Within HSE06, GeSiAs2O [Cc] is found to have a calculated direct gap Eg,dir of 1.698 eV.
Tl2Ga2S3Se [Pm, no. 6] was studied in PBE, where its calculated bandgap energy equals 1.0 eV.
hcp Al [P63/mmc] was studied in PET-OMAD-S (machine-learned potential), where its K0 equals 78 GPa. In experiments on Al (Fm-3m), the bulk modulus is 75 GPa (pure, soft).
cubic potassium antimonide (cell parameters taken from K3Bi) was studied in GW (G0W0 from PBEsol), where its calculated bandgap energy equals 1.3 eV. In the lab, K3Sb (cubic, Fm-3m) shows a band gap of 1.4 eV (p-type photocathode).
ScGe2GaTe5 [P3m1] was studied in vdW-DF-cx, where its atomic volume equals 28 Å3/atom.
Within PBE, SnSiC2 [R3m, no. 160] is found to have an atomic volume of 14 Å3/atom.
HfPdSi (hafnium palladium silicide) [Pnma, no. 62] (at 15 gigapascals) was studied in r²SCAN+rVV10 (remark: without LO-TO splitting), where its top zone-centre optical mode equals 412 cm-1.
A 2D form of ReMoS2Se2 (both in-plane lattice constants changed by +1%) was studied in PET-MAD-S 1.6 (machine-learned potential), where its elastic strain energy equals 2.071 meV/atom and its mean in-plane stress (σxx + σyy)/2 (negative in compression) equals 1.079 N/m.
α-CsCl [Pm-3m] (+1.5% biaxial strain in the (001) plane, other dimensions held) was studied in PBE (remark: without LO-TO splitting), where its top zone-centre optical mode equals 68 cm-1. Experimentally, CsCl (Pm-3m) has a highest zone-centre phonon of 101 cm⁻¹ (film, far-infrared transmission).
B4N3P [Cm, no. 8] was studied in r²SCAN, where its hole effective mass (harmonic mean over directions) equals 0.343 m0.
Within rev-vdW-DF2, Ge2Sc2Te5 [P-3m1, no. 164] is found to have a hole effective mass (harmonic mean over directions) of 0.636 m0.
Within GFN1-xTB (tight binding), cubic aluminum arsenide ((111) plane strained biaxially by +2%) is found to have an atomic volume of 22 Å3/atom. Experimentally, unstrained AlAs (F-43m) has a volume of 22.67 Å³/atom (diffraction).
CoTaSi2 [Pmmm] was studied in PBE, where its E_form equals -0.2 eV/atom.
Within PBEsol, ScBa2Cu3O7 (scandium barium copper oxide) [Pmmm, no. 47] (at 2 gigapascals) is found to have a unit cell dimension a of 3.708 Å, a unit-cell parameter b of 3.806 Å, a lattice parameter c of 11.32 Å, a crystallographic density Dx of 6.466 g/cm3, a ⟨dNN⟩ of 2.034 Å and a shortest center-to-vertex distance in the Cu coordination polyhedron of 1.856 Å.
La3GaBr3 [Pm-3m] was studied in PBE, where its unit cell dimension a equals 6.145 Å, its crystallographic density Dx equals 5.196 g/cm3 and its ⟨dNN⟩ equals 3.073 Å. In the lab, it shows a = 6.075 Å (diffraction).
Within MACE-MPA-0 (machine-learned potential), Pb2LaNbO6 (lead lanthanum niobium oxide) [C2/m, no. 12] is found to have an atomic volume of 16 Å3/atom.